Computed values

## Ni4SnSi3 (#146)
MACE-MPA-0 (machine-learned potential) results
mean atomic volume: 12.6 Å³/atom

## Al2SeS (#187)
DFT (LDA) results
mean atomic volume: 22.6 Å³/atom

## HfTeF2 (#123), +2% biaxial strain in the (001) plane
WC results
mean atomic volume: 24.3 Å³/atom

## Zr4C3N (R-3m)
DFT-PBE results
mean atomic volume: 13.0 Å³/atom

## PtNiGe2 (#11), -1% biaxial strain in the (001) plane
PET-OMat-S (machine-learned potential) results
mean atomic volume: 15.2 Å³/atom

## LaCoIn3Ga (#63)
DFT-PBE results
mean atomic volume: 22.5 Å³/atom

## InGaAs2 (P3m1)
PW91 results
mean atomic volume: 26.6 Å³/atom

## Na2CrO4 (#63)
DFT-PBEsol results
mean atomic volume: 13.7 Å³/atom
experimental value: volume = 13.84 Å³/atom (diffraction)